Calculated properties

hexagonal InP [P63/mmc] by DFT-r2SCAN → atomic volume 21 Å3/atom; vs observed: InP (F-43m): volume 25.41 Å³/atom (diffraction)
AuSbTe2 [R3m] by DFT-PBE → density of states N(E) averaged over approximately E_F ± 0.2 eV 0.612 states/eV per atom
orthorhombic SnWO5 [Pmn21], -3% [100] uniaxial strain by DFT-PBE → a-axis lattice constant 3.702 Å, lattice parameter b 3.898 Å, unit-cell parameter c 13.92 Å, crystallographic density D_x 6.323 g cm⁻³, mean nearest-neighbour distance 1.893 Å, minimum first-shell distance around Sn 1.963 Å
monoclinic Y2O3 [P21/m], ε_biax = -0.75% in the (010) plane by DFT-r2SCAN → a-axis lattice constant 9.033 Å, lattice parameter b 3.398 Å, unit-cell parameter c 9.213 Å, crystallographic density D_x 5.530 g cm⁻³, mean nearest-neighbour distance 2.246 Å, minimum first-shell distance around O 2.177 Å; vs observed: unstrained Y2O3 (bcc, Ia-3): density 5.03 g/cm³
orthorhombic PtSi, +1% [100] uniaxial strain by DFT-PBEsol → maximum first-shell Pt–neighbour separation r_max 2.902 Å, mean transverse strain ε_trans -0.308 %
wurtzite ZnSe [P63mc], started as wurtzite by DFT-PBE → atomic volume 24 Å3/atom; vs observed: volume 22.39 Å³/atom (diffraction)
tetragonal InCl [I4/mmm] by B3LYP → computed band gap 2.7 eV
monoclinic NiPS3 [C2/m], +3% [100] uniaxial strain by PBE+D3(BJ) (remark: not the ground state) → maximum first-shell S–neighbour separation r_max 2.066 Å, mean transverse strain ε_trans -0.693 %
CsF [Fm-3m], on the lattice of TlF by rVV10 → reciprocal of the direction-averaged inverse hole effective mass 1.348 m0
monoclinic Ag6MnFe2O6 [C2/c] by PBE+U → magnetic moment per atom 0.0 Bohr magnetons per atom
spinel Sn3N4 [Fd-3m], at 9 GPa by GLLB-SC (remark: doubtful) → reciprocal of the direction-averaged inverse hole effective mass 1.254 m0
NaAgLi2H8N4 [C2], +3.6% uniaxial strain along [001] by HSE06@PBE → computed smallest valence-to-conduction band gap at the same k-point 4.114 eV
rhombohedral Mg2SnGeO6 [R3] by rigid-ion Morse (force field) → incompressibility 203 GPa
rhombohedral Ga7P2As5 [R3m] by DFT-PBE → a-axis lattice constant 4.016 Å, unit-cell parameter c 68.88 Å, crystallographic density D_x 4.787 g cm⁻³, mean nearest-neighbour distance 2.442 Å
NiCu2 [Fm-3m] by PET-MAD-S 1.6 (machine-learned potential) (remark: without LO-TO splitting) → highest Γ-point phonon frequency 275 cm⁻¹
rhombohedral InCrO3 [R3c] by DFT-HSE06 → computed band gap 3.4 eV
PbP, ultrathin sheet by PBE0@PBE → electron affinity (EA) 4.2 eV
Pb3SSe2 [Immm], +2.4% biaxial strain in the (001) plane by DFT-PBE → a-axis lattice constant 4.448 Å, lattice parameter b 6.304 Å, unit-cell parameter c 12.82 Å, crystallographic density D_x 7.496 g cm⁻³, mean nearest-neighbour distance 3.065 Å, minimum first-shell distance around S 3.029 Å
SrPbZr2O6 [P4/mmm] by DFT-PBE (remark: doubtful) → reciprocal of the direction-averaged inverse hole effective mass 1.657 m0
AlB3N4 [Imm2] by rVV10 → atomic volume 10 Å3/atom
orthorhombic Ti3Cu2Al [Pmmn] by PW91 → atomic volume 15 Å3/atom
tetragonal Pb2HfTaO6 [P4/mmm], ε_biax = +0.5% in the (001) plane by PET-OMAD-S (machine-learned potential) → energy difference ΔE with respect to the unstrained lattice 0.795 meV per atom, avg. in-plane stress (+ = tension) 1.869 GPa
monoclinic Hf2Zr3S10 [C2/m] by SevenNet-l3i5 (machine-learned potential) → min. optical phonon freq. at Γ (imag. as negative) 47.94 cm⁻¹
InGa5P3As3 [P3m1], at 1.5 GPa by DFT (LDA) → computed band gap 0.4 eV
rhombohedral HfZr2TiO8 [R3m] by DFT-PBEsol → atomic volume 10 Å3/atom
orthorhombic MnCo7 [Cmm2] by DFT-PBE → magnetic moment per atom 1.7 Bohr magnetons per atom
GeSe, ultrathin sheet, +1.5% in-plane biaxial strain by HSEsol → computed smallest valence-to-conduction band gap at the same k-point 1.376 eV
trigonal LaLuO3 [P3m1], ε_biax = -0.75% in the (0001) plane by DFT-PBEsol → energy difference ΔE with respect to the unstrained lattice 1.506 meV per atom, avg. in-plane stress (+ = tension) -2.143 GPa
SnGeSSe, ultrathin sheet, +1% in-plane biaxial strain by DFT (LDA) (remark: doubtful) → electron affinity (EA) 4.0 eV
orthorhombic PtNi3Ge4 [Pmc21], +3% [100] uniaxial strain by WC → atomic volume 14 Å3/atom
orthorhombic LaZn2 [Imma], ε_biax = -0.8% in the (001) plane by DFT-PBEsol → density of states N(E) averaged over approximately E_F ± 0.2 eV 0.837 states/eV per atom, energy difference ΔE with respect to the unstrained lattice 0.870 meV per atom, avg. in-plane stress (+ = tension) -0.639 GPa
tetragonal ZrTiO4 [I-4m2], ε_biax = +2% in the (001) plane by DFT-r2SCAN → computed smallest valence-to-conduction band gap at the same k-point 2.775 eV; vs observed: unstrained ZrTiO4 (alloy, Pbcn): band gap 3.65 eV (diffuse reflectance at room temperature)